Computed values

1. Ag3 Cu1 In1 (space group Pnma), (1 0 0) face, 7.0 Å thick: PBEsol calculated band-gap energy 0.00 eV
2. B6 Nb2 Sc1 (space group P6/mmm), (10-10) face, 4.6 Å thick: PBEsol calculated band-gap energy 0.00 eV
3. MgCd3STe3 (space group P3m1), (11-20) surface, 11.1 Å film: HSE06 ionization energy 5.83 eV
4. Al2 Ga1 In1 P2 Sb2 (space group Cm), (0 1 0) face, 4.1 Å thick: PBEsol+D3(BJ) calculated band-gap energy 1.65 eV
5. Fe4 Pd1 Pt2 (space group Cm): PBEsol mean density of states in a window of roughly ±0.4 eV centred on E_F 0.921 states/eV per atom, spin polarization near E_F -42.89 %, max. atomic spin moment m_s 2.842 Bohr magnetons
6. AgCuZn2 (space group I-4m2), (100) surface, 9.3 Å film: r2SCAN+SOC specific surface energy 1.26 J/m²
7. Fe1 O3 Pt1 (space group Cmmm): r2SCAN total magnetic moment per atom 0.62 Bohr magnetons per atom
8. Bi1 I6 In1 Na2 (space group R3), substitutional Hf impurity at the Bi site, sublattice concentration 1/4: HSE06 energy of substitution -1.26 eV
9. Ag2AuIn (space group P3m1), (11-20) surface, 7.5 Å film: WC (remark: doubtful: it includes the strain energy of another functional's geometry) specific surface energy 0.92 J/m²
10. Ag1 Bi1 Cu4 (space group F-43m), substitutional Mg impurity at the Ag site, sublattice concentration 1/4: PBEsol energy of substitution -0.76 eV
11. Ag8SeTe3 (space group P1), P substituting for Te (site 1 of 3), 1 in 6: HSE06 calculated largest spacing between adjacent energy levels near the Fermi level 0.502 eV, calculated HOMO-LUMO gap 0.000 eV
12. Ba1 Bi2 O6 (space group P-31m), (10-11) face, 3.7 Å thick: PBEsol calculated E_g^dir 1.213 eV [observed: bulk Ba1 Bi2 O6 (P-31m): optical gap = 1.93 eV (diffuse reflectance)]
13. K3 Nb1 O2 S2 (space group Fmm2): PBEsol volume per atom 26.5 Å^3/atom
14. Au1 Sb1 Se3 Sr1 (space group P2_1/m): PBEsol elastic Debye temperature θ_D 193.0 K
15. Cu3Ag2Al4 (space group Imm2): EAM (force field) aggregate shear-wave velocity V_S 2.486 km/s, elastic Debye temperature θ_D 335.1 K
16. Ge3 I5 La6 (space group P-1), substitutional Cl impurity at the I site (site 2 of 3), sublattice concentration 1/10: r2SCAN+D3(BJ)-ATM (remark: doubtful: it includes the strain energy of another functional's geometry) energy of substitution -0.82 eV
17. Mo3 Rh5 (space group Amm2), substitutional Ta impurity at the Mo site (site 3 of 3), sublattice concentration 1/12: r2SCAN energy of substitution -0.87 eV
18. GeS (space group P3m1), sheet, 3 layers: HSE06 (remark: doubtful) ionization energy 6.68 eV [observed: GeS (orthorhombic (GeS-type, Pnma)): ionisation energy = 5.7 eV (photoemission)]
19. Cu2 Ni1 O4 Sn1 (space group P2/m), substitutional Zn impurity at the Cu site (site 1 of 2), sublattice concentration 1/8: WC (remark: doubtful: the moment doesn't fit the electron count, so bands are partly filled on this k-mesh) total spin magnetic moment of the cell 7.732 Bohr magnetons, max. atomic spin moment m_s 1.510 Bohr magnetons
20. Se6 Ti1 V2 (space group C2/m), two-dimensional crystal, 1 layer thick: HISS (remark: doubtful: this k-mesh is coarse for a metal) WF 6.20 eV
21. Fr2 H2 Pt1 (space group I4/mmm), substitutional Co impurity at the Pt site, sublattice concentration 1/5: HISS (remark: doubtful: the moment doesn't fit the electron count, so bands are partly filled on this k-mesh) calculated largest spacing between adjacent energy levels near the Fermi level 2.098 eV, calculated HOMO-LUMO gap 0.000 eV, total spin magnetic moment of the cell 2 Bohr magnetons, max. atomic spin moment m_s 1.488 Bohr magnetons
22. tetragonal MoB, (1 0 0) face, 6.2 Å thick: r2SCAN+SOC (remark: doubtful: it includes the strain energy of another functional's geometry) specific surface energy 3.79 J/m²
23. Ba1 Ca4 Sr8 (space group I4/m), (1 0 0) face, 22.1 Å thick: optB88-vdW WF 2.57 eV
24. Rh2 Sr1 Zn2 (space group I4/mmm), (1 0 0) face, 6.4 Å thick: MACE-MPA-0 (machine-learned potential) specific surface energy 0.96 J/m²